r²SCAN predicts that the lithium calcium orthosilicate (100) surface in I-42m, No. 121 has a surface energy per unit area of 1.2 J/m^2. r²SCAN predicts that ordered Hf0.5Ti0.5Ga2 in I-4m2, No. 119 has a K0 of 116 GPa. G₀W₀@r2SCAN, before the exciton gives Mo2HgCaO8 in I-4, No. 82 a calculated G₀W₀ quasiparticle gap (excitonic effects neglected) of 3.60 eV. r²SCAN predicts that LaNaSb2O7 in Imma, No. 74 has a K0 of 149 GPa. r2SCAN+rVV10 gives the ScPd2LiTe2 (100) surface in I-42d, No. 122 a surface energy per unit area of 0.9 J/m^2. RPBE predicts that the La8SiTe4S3 (01-12) surface in R-3m, No. 166 has a DFT-RPBE adsorption energy E_ads of N of -0.95 eV. r²SCAN gives MgAlO(BO3) in Pnma an atomic volume of 9 Å^3/atom. As measured, it has a volume of 8.66 Å³/atom (diffraction). HSE predicts that O3-RhNaO2 in R-3m, No. 166 has a calculated VBM–CBM gap of 3.2 eV. In experiments on it, the band gap is 1.8 eV (298 K, UV-vis diffuse reflectance).